Calculated properties

Calculations on 3R-MoSSe (space group R3m) with PBE+D3(BJ) yield a harmonic mean of the directional hole effective masses of 0.774 m_0, a Voigt–Reuss–Hill shear modulus of 42.77 GPa, a Hill-averaged Young's modulus of 103.6 GPa, a c11 of 209.0 GPa, a c12 of 49.45 GPa and a c13 of 17.33 GPa.

With PET-OMAD-S (machine-learned potential), we obtain for CaZrIr4 intermetallic (space group #216) (SL with (m, n) = (1, 1)) an atomic volume of 16.9 Å3/atom.

With DFT-LDA, we obtain for a two-dimensional (2D) nanosheet of CuAl2S4 (copper aluminum sulfide) (2L, θ = 180°, S atop S) a density of states within about 0.2 eV of the Fermi energy of 0.307 states/eV per atom.

With MACE-MPA-0 (machine-learned potential), we obtain for FePdPt2 intermetallic (space group #123) an atomic volume of 14.9 Å3/atom.

With DFT-LDA, we obtain for LaScO3 (lanthanum scandium oxide) (space group #194) (remark: doubtful: it includes the strain energy of another functional's geometry) an E_f of -3.82 eV/atom.

With GGA-PBEsol, we obtain for Al2AsP (space group #115) (SL with (m, n) = (2, 2)) a calculated bandgap of 1.32 eV.

Calculations on AlAg intermetallic (space group #123) (SL with (m, n) = (1, 1)) with GGA-PBE yield a density of 6.588 g/cm³, an avg. NN distance r_NN of 2.880 Å, a cell length a of 2.898 Å, a c lattice constant of 4.046 Å, an average distance between Al and its 12 nearest neighbours of 2.886 Å and an average distance between Ag and its 12 nearest neighbours of 2.886 Å.

Calculations on OsAsP (space group P21212) (2 + 2 superlattice) with GGA-PBEsol (remark: doubtful) yield a static dielectric constant ε_0 of 31.6.

Calculations on Ga6As4BiSb (space group Pmn21) (2 + 2 superlattice) with MACE-MPA-0 (machine-learned potential) yield a Voigt–Reuss–Hill shear modulus of 24.72 GPa and a Hill-averaged Young's modulus of 63.80 GPa.

With vdW-DF2, we obtain for a two-dimensional (2D) nanosheet of CoBr2 (cobalt bromide) (bilayer, parallel stacking, Br over Co) an ionisation energy of 6.37 eV.

Calculations on LaYGe4 (lanthanum yttrium germanide) (space group #191) (SL with (m, n) = (1, 1)) with GGA-PBE yield a density of states within about 0.4 eV of the Fermi energy of 0.502 states/eV per atom.

With GGA-PBE, we obtain for In6N2P2SbAs (space group #156) (SL with (m, n) = (1, 1)) an E_f of 0.10 eV/atom.

Calculations on TiSeS (space group #156) (SL with (m, n) = (3, 3)) with r2SCAN+D3(BJ) yield an atomic volume of 20.4 Å3/atom.

With PBE+D3(BJ), we obtain for a two-dimensional (2D) nanosheet of GaS (gallium sulfide) (2L, θ = 180°, S atop S) an interlayer binding energy of the bilayer of 0.195 J/m^2.

With PET-MAD-S 1.6 (machine-learned potential), we obtain for In2Al2As3Sb (space group #5) a Voigt–Reuss–Hill shear modulus of 29.44 GPa, a Hill-averaged Young's modulus of 75.55 GPa and a highest zone-center phonon frequency of the computed cell of 343.4 1/cm.

Experimentally, Ge (Fd-3m) has a volume of 22.63 Å³/atom (diffraction). Calculations on hexagonal-diamond Ge with Tersoff (force field) yield an atomic volume of 22.6 Å3/atom.